Simulation summary

When GaBiSe4 (Cmmm) is calculated with HSE06 (remark: doubtful: it relaxed to a cell whose proportions differ from the given one's by over 8%), the calculated bandgap is 0.00 eV.

We ran HSE06 on Al1 Ni1 Rh2 (P4/mmm) (remark: without LO-TO splitting) and found that its highest Γ-point phonon frequency is 322 cm-1.

When stannite Cu2ZnGeSe4 (I-42m) (ε_biax = -2% in the (001) plane) is calculated with r2SCAN, the lattice parameter along the a axis is 5.467 angstrom, the cell parameter along the c axis is 11.46 angstrom, the density is 5.634 g cm⁻³, the avg. NN distance r_NN is 2.395 angstrom, the shortest Zn–X distance (X in the first shell) is 2.455 angstrom and the maximum distance from Zn to its first-shell neighbors is 2.455 angstrom. Experiment gives unstrained Cu2ZnGeSe4 (I-42m) a = 5.606 Å (reported as stannite, Cu/Zn disorder likely, X-ray diffraction). Experiment gives unstrained Cu2ZnGeSe4 (tetragonal stannite, I-42m) a density of 5.54 g/cm³ (calculated from X-ray cell).

We ran PET-OMAD-S (machine-learned potential) on Cs2PdH4 (P42/mnm) (+3.6% uniaxial strain along [001]) and found that its average volume per atom is 23.7 Å³ per atom.

When Cu2O (Fm-3m) is calculated with r2SCAN, the density is 7.199 g cm⁻³, the avg. NN distance r_NN is 2.205 angstrom, the lattice parameter along the a axis is 5.092 angstrom and the average distance from the Cu site to its 4 nearest neighbors is 2.205 angstrom. In the lab, Cu2O (Pn-3m) shows a density of 6 g/cm³ (293 to 298 K).

We ran G0W0+BSE on ordered K0.5Na0.5TlI2 (P2/m) and found that its n at 589 nm including e–h interaction is 2.198.

We ran SCAN on Cs2 N2 S1 (R-3m) and found that its formation energy from the elements is -0.75 eV atom⁻¹.

When C1 Hf2 S1 (R-3m) is calculated with PET-MAD-S 1.6 (machine-learned potential), the VRH shear modulus G is 116.6 GPa, the Young's modulus (Voigt–Reuss–Hill average) is 283.8 GPa, the elastic constant C11 is 331.3 GPa, the elastic constant C12 is 82.56 GPa, the elastic constant C13 is 91.96 GPa and the elastic constant C33 is 307.8 GPa.

We ran r2SCAN on Heusler TaCo2Al and found that its net spin moment is 0.50 μB per atom. As measured, it has a saturation moment per atom of 0.375 μB (L2_1).

We ran r2SCAN on Ag2 Au1 F6 Na3 (C2/m) (+1.6% biaxial strain in (001), no Poisson relaxation) (remark: without LO-TO splitting) and found that its highest Γ-point phonon frequency is 511 cm-1.

When La2Pt4ZnAg3 (C222) (-1% biaxial strain in the (100) plane) is calculated with r2SCAN, the average volume per atom is 20.3 Å³ per atom.

We ran HISS on Sc2Ni2GeSi (P-6m2) (remark: doubtful) and found that its electronic density of states near the Fermi level (within about 0.2 eV) is 0.383 states/eV per atom.

We ran PBEsol on α-NaCoO2 and found that its mean phonon thermal conductivity κ_ph at a temperature of 300 K is 35.37 W/(m K), its κ_lat ⊥ c at room temperature is 46.73 W/(m K) and its direction-averaged lattice contribution to the thermal conductivity at room temperature with every element isotopically pure is 35.39 W/(m K). When NaCoO2 (R-3m) is measured, the thermal conductivity is 37 W/(m K) (in the basal plane, 300 K).

We ran TM on P5 Ta3 (Cmcm) (ε_biax = -1.5% in the (010) plane) and found that its average volume per atom is 17.4 Å³ per atom.

When Ga2 Na2 O1 Se3 (C2) (uniaxial strain ε = -0.5% along [010]) is calculated with PBEsol, the static relative permittivity is 10.8.

We ran r2SCAN on Bi1 I6 In1 Rb2 (R3) and found that its directional harmonic mean hole mass ⟨1/m_h*⟩⁻¹ is 0.163 m_e, its VRH shear modulus G is 4.25 GPa, its Young's modulus (Voigt–Reuss–Hill average) is 11.39 GPa, its elastic constant C11 is 19.49 GPa and its elastic constant C12 is 11.30 GPa.